compound; space group; system; theory; remark; result; lab value
AgCuF3; Pm-3m; -; PET-OMat-S (machine-learned potential); -; atomic volume 12.9 Å3/atom; -
UNi₂Si₂ (uranium nickel silicide); P4/nmm, tetragonal; -; AM05; not the ground state; "D(E) averaged from about 0.2 eV below to about 0.2 eV above EF 1.851 states/eV per atom; spin polarization around the Fermi energy 72.07 %; maximum local spin moment 1.399 μB"; -
Sn₂Pb₃S₂Se₃; R3m, rhombohedral; -; HSE06; -; calculated E_gap 0.35 eV; -
Li2O; Pnma; -; PBEsol; -; atomic volume 7.6 Å3/atom; Li2O (Fm-3m): volume = 8.22 Å³/atom (diffraction)
Rh₂Pd₂SbAs; P4mm, tetragonal; +2% uniaxial strain along [110]; PBEsol+SOC; -; D(E) averaged from about 0.2 eV below to about 0.2 eV above EF 0.164 states/eV per atom; -
C40H24S2; P-1; -; MN12-SX; -; calculated E_gap 1.26 eV; C40H24S2 (P-1): optical gap = 1.81 eV (film, UV-vis absorption onset)
Mg-Ir-Cu-Zn compound MgIrCuZn; Pmmm, orthorhombic; -; TPSS; -; "D(E) averaged from about 0.2 eV below to about 0.2 eV above EF 0.280 states/eV per atom; mean Fermi speed 6.914 10⁵ m/s"; -
YNi₃B₂ (yttrium nickel boride); P6/mmm, hexagonal; on the lattice of YRh3B2; PBEsol; -; bulk modulus B0 88 GPa; -
ordered ScAs₀.₅Sb₀.₅; P6₃/mmc, hexagonal; -; HSE06; -; calculated E_gap 0.00 eV; -
AgIn6Bi; P4/mmm; -; r2SCAN+SOC; -; atomic volume 25.9 Å3/atom; -
Ta-Co-Ni-Ga compound Ta₂Co₈NiGa; P3m1, trigonal; -; r2SCAN; -; net magnetic moment μ 0.92 μB/atom; -
Au₂ZnSiS₂Te₂; C2, monoclinic; -; r2SCAN; -; enthalpy of formation -0.29 eV/atom; -